First-principles data

RS-DDH run on Ga3PAs2 in #156, +1.5% strain along [0001], no Poisson relaxation finished: computed E_g (direct) = 1.200 eV
PBEsol+DMFT run on intermetallic Hf2NiSn3 in #166 finished: largest paramagnetic-state d-shell local moment at long times = 0.050 μB, largest equal-time local magnetic moment of any d shell = 0.941 μB, quasiparticle mass renormalisation = 1.057
DD-RSH-CAM run on In2Al2PAs3 in #156, -2.4% (10-10) biaxial strain finished: computed E_g (direct) = 1.728 eV
GGA-PBEsol run on InGa3P2As2 in #160 finished: V/N = 22.7 Å^3/atom
r²SCAN run on intermetallic NbCu2 in #71, constrained to the NbPd2 lattice finished: computed band gap E_g = 0.00 eV
rVV10 run on H2As2ZrO6 in P-3m1 finished: maximum zone-centre phonon frequency ω_max of the modelled cell = 2186 cm^-1
MACE-MPA-0 (machine-learned potential) run on BaSr3O4 in Cmmm finished: formation energy = -2.77 eV per atom
r²SCAN run on ZrTi2Cu in P4/mmm finished: density ρ = 6.052 g/cm3, average nearest-neighbour interatomic distance = 2.764 Å, lattice parameter a = 3.037 Å, lattice parameter c = 7.455 Å, average nearest-neighbor distance at the 8-coordinate Cu site = 2.677 Å
PET-MAD-S 1.6 (machine-learned potential) run on strontium thallium tantalum oxide Sr2TlTaO6 in #225 finished: longitudinal wave velocity of the polycrystalline aggregate = 5.092 km/s, polycrystalline shear wave velocity = 2.185 km/s, θ_D^el = 302.2 K
r²SCAN run on strontium aluminum tantalum oxide Sr2AlTaO6 in #87 finished: lowest zone-center optical phonon frequency (negative if imaginary) = 46.73 cm^-1, ε_∞ (isotropic average) = 4.016, static refractive index n(0) averaged over directions = 2.004, Δn (n_e − n_o) = 0.000
SevenNet-0+D3(BJ) (machine-learned potential) run on Sr2Ca4GeO8 in #139 finished: V/N = 14.9 Å^3/atom
GFN1-xTB (tight binding) run on ordered AlP0.75As0.25 in #160 (remark: without LO-TO splitting) finished: highest phonon wavenumber at q = 0 (without LO–TO splitting) = 423 cm^-1
HSE run on BaZrF6 in Cmme, +3% biaxial strain in the (001) plane finished: V/N = 15.5 Å^3/atom; vs observed: unstrained BaZrF6 (Cmme): volume 15.02 Å³/atom (293 K, diffraction)
r²SCAN run on sodium copper selenide NaCuSe in #63, P = 4 GPa finished: V/N = 19.2 Å^3/atom; vs observed: NaCuSe (P4/nmm) at ambient pressure: volume 19.11 Å³/atom (diffraction)
HISS+SOC run on cadmium mercury zinc selenide CdHg2Zn2Se5 in #160 finished: computed band gap E_g = 1.04 eV
MACE-MPA-0 (machine-learned potential) run on intermetallic Ti2Ir in #139 finished: elastic modulus C44 = 99.27 GPa, Poisson's ratio ν_H in the Hill approximation = 0.328, longitudinal wave velocity of the polycrystalline aggregate = 5.654 km/s, polycrystalline shear wave velocity = 2.861 km/s, θ_D^el = 384.6 K
GGA-PBEsol run on BaMgBiF in P4/nmm, +1% biaxial strain in the (001) plane finished: V/N = 26.3 Å^3/atom
SevenNet-l3i5 (machine-learned potential) run on MgCrTeO6 in #149 finished: incompressibility = 104 GPa
rev-vdW-DF2 run on NaCd2GaSe2S2 in #42 finished: hole effective mass (harmonic mean over directions) = 0.362 m_e, NaCd2GaS4–NaCd2GaSe4 mixing energy (I-42m endmembers as reference) = 4.340 meV per atom
HSE run on barium strontium tin nitride BaSrSn2N4 in #82, under uniaxial strain of -0.5% in the [110] direction finished: computed band gap E_g = 2.28 eV
r²SCAN run on GaAl3P3Sb in #38 finished: average electron effective mass = 0.17 m_e
WC run on B1 SrO, shear strain of +1.2% between the [001] and [110] directions finished: computed band gap E_g = 3.18 eV; vs observed: unstrained SrO (NaCl type, Fm-3m): band gap 6.0 eV (approximate)
r²SCAN run on SiO2 in #14, -2.4% biaxial strain in (001), no Poisson relaxation finished: computed E_g (direct) = 6.472 eV; vs observed: unstrained SiO2 (P42/mnm): optical gap 8.75 eV (single crystal, 290 K, optical absorption threshold)
DFT-LDA run on gallium bismuth selenide GaBiSe in #11, constrained to the AlBiSe lattice finished: computed E_g (direct) = 0.395 eV
r2SCAN+D3(BJ) run on BiSb3S4Te2 in #8 finished: average electron effective mass = 0.50 m_e
r²SCAN run on intermetallic GdIr2Ga2 in #139, under uniaxial strain of -1% in the [001] direction (remark: without LO-TO splitting) finished: highest phonon wavenumber at q = 0 (without LO–TO splitting) = 266 cm^-1
GGA-PBEsol run on Ga2Se2Te in #71, constrained to the Sc2Se2Te lattice finished: density of states within about 0.2 eV of the Fermi energy = 0.713 states/eV per atom
GGA-PBEsol run on intermetallic Ca2AgY in #99, constrained to the Ca2MgY lattice finished: density of states within about 0.2 eV of the Fermi energy = 1.132 states/eV per atom, mean carrier speed at the Fermi energy = 2.417 10⁵ m/s, free-carrier plasma energy averaged over all directions = 2.776 eV, ω_p (basal plane) = 2.570 eV, free-carrier plasma energy in the c direction = 3.150 eV, directionally averaged resistivity–mean free path product = 21.00 10⁻¹⁶ Ω m²
HSE run on SrPbLaTaO6 in #8, constrained to the BaSrLaTaO6 lattice finished: computed band gap E_g = 4.31 eV
r²SCAN run on Cd2SeS in P-4m2, 3 + 3 superlattice finished: computed band gap E_g = 1.20 eV
r²SCAN run on La4O4TeS in Cmmm, +0.8% biaxial strain in the (100) plane (remark: without LO-TO splitting) finished: highest phonon wavenumber at q = 0 (without LO–TO splitting) = 531 cm^-1
DFT-LDA run on α′-Ga2S3 in #9, under uniaxial strain of -1% in the [010] direction finished: computed band gap E_g = 1.54 eV; vs observed: unstrained Ga2S3 (Cc): band gap 3.2 eV